DFT results

Within SevenNet-0 (machine-learned potential), Zn₂FePd (space group P4/mmm, #123) (remark: doubtful: it relaxed to a cell whose proportions differ from the given one's by over 8%) is found to have a formation energy from the elements of -0.2 eV per atom. AsP₂ (space group P2₁/m, #11) (using the SbP₂ cell parameters) was studied in PBE+D3(BJ), where its mean nearest-neighbour (NN) spacing equals 2.372 angstrom and its average distance from the As site to its 8 nearest neighbors equals 2.919 angstrom. Within DFT (LDA), BiInCa₃Ba₃O₂ (space group P-4m2, #115) is found to have a theoretical band gap E_g of 0.0 eV. Mg2ZrSiO6 (space group R3) was studied in DFT-HSE06, where its theoretical lowest direct band-gap energy E_dir equals 6.398 eV. Sc₄C₂Ge (space group R3m, #160) was studied in optB86b-vdW, where its theoretical band gap E_g equals 0.0 eV. Measurements on unstrained SnO2 (rutile (cassiterite), P42/mnm) find a highest zone-centre phonon of 773 cm⁻¹ (Raman). Within DFT-r2SCAN, alpha-PbO2-type SnO₂ ([100] axis strained uniaxially by -0.75%) (remark: without LO-TO splitting) is found to have a highest phonon wavenumber at q = 0 (without LO–TO splitting) of 746 cm^-1. Within MACE-MPA-0 (machine-learned potential), ScBP₂ (space group P3m1, #156) (remark: doubtful: it relaxed to a cell whose proportions differ from the given one's by over 8%) is found to have a volume of 16 A^3/atom. Ta₆CP₅ (space group P2/m, #10) was studied in SevenNet-l3i5 (machine-learned potential) (remark: without LO-TO splitting), where its highest phonon wavenumber at q = 0 (without LO–TO splitting) equals 606 cm^-1. Cd3HgS3Se (space group Pm) (+3% uniaxial strain along [001], other dimensions held) was studied in PBE+D3, where its m_e* equals 0.07 m0. Within MACE-MPA-0 (machine-learned potential), Pb2ZrTiO6 (space group Pmm2) (+2.25% shear strain between [100] and [001]) is found to have a strain energy E_s of 0.407 meV per atom and a shear stress of 0.430 GPa. AlVO3 (space group Pm-3m) was studied in DFT (LDA), where its average DOS within approximately ±0.2 eV of the Fermi level equals 0.576 states/eV per atom, its spin polarisation in the vicinity of the Fermi level equals 100 % and its maximum site-projected spin moment equals 2.139 μB. Within DFT-PBEsol, AlGa₄InAs₆ (space group P3m1, #156) (remark: doubtful: the gap is so narrow that the bands may be inverted) is found to have a m_h* (harmonic average over directions) of 0.088 m0. Within DFT-PBEsol, Zr₃Si₃N₈ (space group R-3m, #166) (under uniaxial strain of +1.5% in the [11-20] direction, other dimensions fixed) is found to have a strain energy E_s of 2.407 meV per atom and a uniaxial stress σ (positive in tension) of 4.942 GPa. Within MEAM (force field), Co₃Pd₂ (space group R-3m, #166) (+1.6% biaxial strain parallel to (001)) is found to have a strain energy E_s of 6.265 meV per atom and a mean biaxial stress (tension positive) of 4.729 GPa. Measurements on TiO2 (P42/mnm) find a volume of 10.40 Å³/atom (diffraction). TiO2 (space group P3121) was studied in AM05+U, where its volume equals 21 A^3/atom. Within DFT-PBE, Al₅Cu₃Co (space group P2/m, #10) is found to have a theoretical band gap E_g of 0.0 eV. Within PET-OMat-S+D3(BJ) (machine-learned potential), ordered ZrS₁.₂₅Se₀.₇₅ (space group P3m1, #156) is found to have a Hill-averaged shear modulus G_H of 27.26 GPa, a VRH Young's modulus of 66.49 GPa, an elastic tensor component C11 of 120.7 GPa, an elastic tensor component C12 of 26.16 GPa, an elastic tensor component C13 of 11.85 GPa and an elastic tensor component C33 of 50.44 GPa. WGeSi (space group Cm, #8) (under uniaxial strain of +3% in the [010] direction, other dimensions fixed) was studied in DFT (LDA), where its mean nearest-neighbour (NN) spacing equals 2.592 angstrom, its minimum first-shell distance around W equals 2.551 angstrom and its longest W bond length in the first coordination shell equals 2.724 angstrom. Within GW (G0W0@PBE), ZnHF (space group F-43m, #216) is found to have a theoretical band gap E_g of 3.2 eV. Within DFT-PBE, PbSi3C2Ge2 (space group Cm) is found to have an average DOS within approximately ±0.2 eV of the Fermi level of 0.296 states/eV per atom. Within PET-MAD-S 1.6 (machine-learned potential), ordered Cd₀.₅Hg₀.₅Se (space group P3m1, #156) (ε_biax = -4.5% in the (11-20) plane, all other strains zero) is found to have a strain energy E_s of 42.18 meV per atom and a mean biaxial stress (tension positive) of -5.341 GPa. Within PBE+U, Gd3MnB5Si2 (space group Cmcm) is found to have a formation energy from the elements of -0.5 eV per atom. ordered Ga₀.₆Al₀.₄P (space group I-4m2, #119) (using the Ga₃Al₂As₅ cell parameters) was studied in WC, where its m_e* equals 0.08 m0. Within PW91, Al₂CdSe₂Te₂ (space group C2, #5) (-3% biaxial strain parallel to (001)) is found to have a m_h* (harmonic average over directions) of 0.299 m0. In₃Ag₃Li₂ (space group Cm, #8) (+3% biaxial strain parallel to (001)) was studied in DFT-PBE (remark: doubtful: the k-mesh, or the interpolation on it, may be too coarse), where its average DOS within approximately ±0.2 eV of the Fermi level equals 0.322 states/eV per atom. Experiment gives TaC (Fm-3m) at ambient pressure a volume of 11.04 Å³/atom (diffraction). Within RPBE, rock salt TaC (pressurized to 3 GPa) is found to have a volume of 11 A^3/atom. Within PBE+D3(BJ), ordered W₀.₅Mo₀.₅TaS₄ (space group P3m1, #156) (pressurized to 1 GPa) is found to have an a of 3.217 angstrom, a unit-cell parameter c of 23.76 angstrom, a ρ of 7.003 g/cc, a mean nearest-neighbour (NN) spacing of 2.430 angstrom, a minimum first-shell distance around Ta of 2.444 angstrom and a longest Ta bond length in the first coordination shell of 2.449 angstrom. ordered In₀.₅Ga₀.₅S₀.₅Se₀.₅ (space group R3m, #160) was studied in PBE+D3(BJ), where its m_e* equals 0.12 m0. ZnLi₃ (space group Fm-3m, #225) was studied in DFT-PBEsol, where its volume equals 16 A^3/atom. Within vdW-DF2, CrVN₂ (space group P6₃/mmc, #194) (remark: doubtful) is found to have an average DOS within approximately ±0.2 eV of the Fermi level of 0.426 states/eV per atom. Within PBE+D3(BJ), ordered W₀.₅Mo₀.₅S₀.₇₅Se₁.₂₅ (space group P3m1, #156) is found to have an a of 3.228 angstrom, a unit-cell parameter c of 25.04 angstrom, a ρ of 7.718 g/cc and a mean nearest-neighbour (NN) spacing of 2.479 angstrom. Within revPBE, Re₃WO₁₂ (space group Pmm2, #25) is found to have a theoretical band gap E_g of 0.0 eV.